[vdW-DF2] PdCuSb2 (space group P-3m1): V/N = 23 Å³ per atom
[r2SCAN] AgW5 (space group Cmmm), (001) in-plane biaxial strain of +2%: lowest optical phonon frequency at Γ (imaginary shown as negative) = -69.91 cm-1
[PET-OMat-S (machine-learned potential)] TeZn, uniaxial strain ε = +0.5% along [111]: V/N = 30 Å³ per atom; vs expt.: unstrained TeZn (F-43m): volume = 28.22 Å³/atom (diffraction)
[vdW-DF-C09] AlTe (space group Fm-3m), uniaxial strain ε = +1.5% along [001]: V/N = 25 Å³ per atom